Calculated properties

TaNF [P6₃/mmc]
functional: r2SCAN meta-GGA
theoretical band gap: 0.00 eV

AuIn₂ intermetallic [P6₃/mmc]
functional: r2SCAN meta-GGA
volume: 24.4 Å³ per atom
measured: AuIn2 (Fm-3m): volume 22.91 Å³/atom (diffraction)

BaFeF₅ (barium iron fluoride) [P2₁]
functional: r2SCAN meta-GGA
energy of formation: -3.34 eV per atom

Pr₂Lu₄O₉ (praseodymium lutetium oxide) [Cm]
functional: GGA-PBEsol
energy of formation: -3.47 eV per atom

Tl₂Cu₂SiSe₄ [C2]
functional: r2SCAN+rVV10
density: 7.15 g/cm³
energy above competing phases: 24 meV/atom
cohesive energy: 3.58 eV/atom

pyrite-type ruthenium ditelluride
functional: r2SCAN+rVV10
density: 8.96 g/cm³
energy above competing phases: -411 meV/atom
cohesive energy: 4.31 eV/atom
measured: density 9.066 g/cm³ (pyrite)

Tl₃Ca₂La₃S₈ (thallium calcium lanthanum sulfide) [R3̄m]
functional: r2SCAN meta-GGA
net moment: 0.00 μB per atom

NaCu4S4 [P-3m1]
functional: r2SCAN meta-GGA
volume: 17.0 Å³ per atom

Zr6Co7Al16 [Fm-3m]
functional: r2SCAN meta-GGA
remark: the magnetic order is undecided
largest atomic moment: 0.84 μB
magnetisation: 0.20 T
size of the spin polarisation at Fermi level: 36 %

Y2O2Te [I4/mmm]
functional: diffusion Monte Carlo on cohesion (with LDA's fixed nodes, against r2SCAN)
correction by diffusion Monte Carlo to the cohesive energy: 0.19 eV per atom

CuHgSeI [Pna2₁]
functional: r2SCAN+rVV10
energy of formation: -0.24 eV per atom

RbNaTiO3 [C2/c]
functional: r2SCAN meta-GGA
density: 3.80 g/cm³
energy above competing phases: -29 meV/atom
cohesive energy: 5.17 eV/atom

TlLuO₂ (thallium lutetium oxide) [R3̄m]
functional: G0W0@r2SCAN (with r2SCAN's spin-orbit coupling added)
theoretical least direct gap by G0W0 with spin-orbit coupling: 2.29 eV
theoretical excess of the least direct gap over the band gap by G0W0 with spin-orbit coupling: 0.47 eV

orthorhombic perovskite calcium manganese oxide
functional: HSE06 hybrid DFT
theoretical least direct gap: 2.59 eV
measured: optical gap 1.55 eV (at room temperature, from the onset of optical conductivity)

Ca2CoTeO6 [P21/c]
functional: r2SCAN+U
density: 5.11 g/cm³
energy above competing phases: -18 meV/atom

K₂Al₂Sb₂O₇ [P3̄m1]
functional: HSE06 hybrid DFT
theoretical least direct gap: 4.74 eV

CuPt₂O₄ (copper platinum oxide) [P4₂/mmc]
functional: r2SCAN meta-GGA
bulk modulus: 218 GPa

Cs6OI2 [Fm-3m]
functional: r2SCAN meta-GGA
net moment: 0.00 μB per atom

GdPt2Si2 [P4/nmm]
functional: r2SCAN meta-GGA
energy of formation: -1.15 eV per atom

Ni2In3 [P-3m1]
functional: r2SCAN meta-GGA
theoretical band gap: 0.00 eV

Cs₂AcBr₅ (cesium actinium bromide) [C2/c]
functional: r2SCAN+rVV10
energy of formation: -2.21 eV per atom

molybdenum mononitride (MoN) [Pnma]
functional: GGA-PBEsol
energy of formation: -0.50 eV per atom
measured: MoN (phase not stated): formation enthalpy -17 kcal/mol

K₂Tl₈Se₅ (potassium thallium selenide) [C2]
functional: HSE06 hybrid DFT
theoretical least direct gap: 0.62 eV

Cs₂TlGaF₆ (cesium thallium gallium fluoride) [Fm3̄m]
functional: PBEsol, quasi-harmonic to first order
mean linear thermal expansion at 300 K by PBEsol: 27.3 10⁻⁶/K
mean Grüneisen parameter at 300 K by PBEsol: 1.61
thermal pressure coefficient at 300 K by PBEsol: 3.18 MPa/K